In the lab, AuSn (P63/mmc) shows a Young's modulus of 71 GPa (δ, polycrystal, resonance). PBEsol gives delta-AuSn a DOS within ~0.2 eV of E$_{F}$ of 0.321 states/eV per atom, an average v$_{F}$ of 11.43 10⁵ m/s, a Voigt–Reuss–Hill shear modulus of 23.34 GPa, an aggregate Young's modulus Y (VRH) of 64.47 GPa, a C$_{11}$ of 110.8 GPa and a C$_{12}$ of 83.17 GPa. PBEsol gives Be2CdZn2Se5 (space group R3m) (remark: without LO-TO splitting) an ω$_{max}$(Γ) of 540 1/cm. HSE06 predicts that KCl2 (space group C2/m) has a calculated band gap of 3.78 eV. HSE06 gives cubic C$_{2}$N$_{4}$Si (space group Pn$\bar{3}$m, cubic) a calculated band gap of 5.59 eV. HSE06 gives monoclinic AsBi$_{2}$S$_{2}$ (space group C2/m, monoclinic) a calculated band gap of 0.76 eV. Experimentally, S3Sn2 (Pnma) has a volume of 23.34 Å³/atom (diffraction). rev-vdW-DF2 predicts that monoclinic S$_{3}$Sn$_{2}$ (space group C2/m, monoclinic) has an average volume per atom of 23.1 A^3/atom. PBEsol predicts that MgZrF6 (space group Fm-3m) has an average volume per atom of 15.9 A^3/atom. r2SCAN+SOC gives YHfSb (space group P4/nmm) a DOS within ~0.2 eV of E$_{F}$ of 0.754 states/eV per atom. PBEsol+D3(BJ) predicts that tetragonal Au$_{2}$S$_{4}$SiZn (space group I$\bar{4}$, tetragonal) (remark: doubtful) has an orientationally averaged effective hole mass (harmonic average) of 0.842 mₑ. r2SCAN predicts that rhombohedral Ge$_{2}$SSe$_{3}$Sn$_{2}$ (space group R3m, rhombohedral) has a lowest ω$_{opt}$(Γ) (< 0 if imaginary) of 38.07 1/cm. HSE12s+SOC gives MnP-type GePt a DOS within ~0.2 eV of E$_{F}$ of 0.199 states/eV per atom. PBEsol predicts that tetragonal Al$_{2}$BaCd$_{2}$ (space group I4/mmm, tetragonal) (remark: without LO-TO splitting) has an ω$_{max}$(Γ) of 203 1/cm.